Computed values

Cu₂HgSnSTe₃ (Cm), +1% axial strain in the [010] direction by r2SCAN meta-GGA -> volume 28 A^3/atom
NaCl₃ (R3̄m) by PET-OMAD-S (machine-learned potential) -> volume 29 A^3/atom
Ni₂CuAl₄ (I4/mmm) by PET-OMat-S (machine-learned potential) -> volume 14 A^3/atom
ZrNbV4 (Cm) by PET-OMAD-S (machine-learned potential) -> volume 15 A^3/atom
Pb₄SiC₃ (P6̄m2) by rev-vdW-DF2 -> volume 23 A^3/atom
CaCu₂Ga (R3̄m) by DFT (PBEsol) -> volume 19 A^3/atom
Cu₅Si (Amm2) by PET-MAD-S 1.6 (machine-learned potential) -> volume 12 A^3/atom
Li3PO4 (I-42m) by DFT (PBEsol) -> volume 10 A^3/atom; vs experimental value: Li3PO4 (Pnma): volume = 9.83 Å³/atom (diffraction)
Ga₃Sn₅ (Pmmm) by DFT-LDA -> volume 23 A^3/atom
FePd₂Se₂ (Ibam) by r2SCAN meta-GGA (remark: doubtful) -> volume 17 A^3/atom
La₂IrIn₈ (P4/mmm) by SevenNet-l3i5 (machine-learned potential) -> volume 26 A^3/atom; vs experimental value: volume = 24.79 Å³/atom (293 K, diffraction)
Sr8SnPbO12 (R-3), -1% uniaxial strain along [11-20] by PET-MAD-S 1.6+D3(BJ) (machine-learned potential) -> volume 16 A^3/atom